- GaPtCoTi [I-4m2, tetragonal], at p = 2 GPa: DFT-PBEsol mean atomic volume 13.2 Å³/atom
- Ca2Al2Se5 [P-3m1]: rVV10 mean atomic volume 26.5 Å³/atom
- CoNiCu₂ [P4/mmm, tetragonal]: DFT (LDA) mean atomic volume 10.5 Å³/atom
- Au3In [Pmmn], -0.75% biaxial strain in the (001) plane: DFT-HSE06 mean atomic volume 18.3 Å³/atom; vs expt.: unstrained Au3In (Pmmn): volume = 17.98 Å³/atom (diffraction)
- MgCs₂ICl₃ [Immm, orthorhombic]: DFT-PBEsol mean atomic volume 35.0 Å³/atom
- In₂Bi₂Sr₃BaS₁₀ [Cm, monoclinic]: PET-OMat-S+D3(BJ) (machine-learned potential) mean atomic volume 25.2 Å³/atom
- AlBP₂ [P-4m2, tetragonal], [110] axis strained uniaxially by -0.5%: DFT-PBEsol mean atomic volume 15.6 Å³/atom
- Cs₂H₂FCl₃ [Fmm2, orthorhombic]: rSCAN mean atomic volume 27.8 Å³/atom
- Cu₂PtIr [P4mm, tetragonal]: DFT-HSE06 mean atomic volume 13.3 Å³/atom
- Ru2Rh3Al5 [P4/mmm]: MACE-MPA-0 (machine-learned potential) mean atomic volume 13.5 Å³/atom
- KLi2Sb [R-3m]: DFT-PBEsol mean atomic volume 26.8 Å³/atom
- InScPbCa [F-43m, cubic]: PET-OMAD-S (machine-learned potential) mean atomic volume 25.1 Å³/atom